cubic RbCdF3: theory against experiment

C12: calculated: SevenNet-0 (machine-learned potential) 31.6 GPa; LDA+U 38.79 GPa; GGA-PBEsol 35.11 GPa; r²SCAN 36.2 GPa | experiment: 37.3 GPa
Shear modulus: calculated: SevenNet-0 (machine-learned potential) 22.15 GPa; LDA+U 26.58 GPa; GGA-PBEsol 24.18 GPa; r²SCAN 26 GPa | experiment: 25.7 GPa (cubic perovskite, 298 K, Hill average of single-crystal elastic constants, ultrasonic pulse)
C44: calculated: r²SCAN 18.4 GPa; LDA+U 15.88 GPa; SevenNet-0 (machine-learned potential) 16.64 GPa; GGA-PBEsol 16.78 GPa | experiment: 20.4 GPa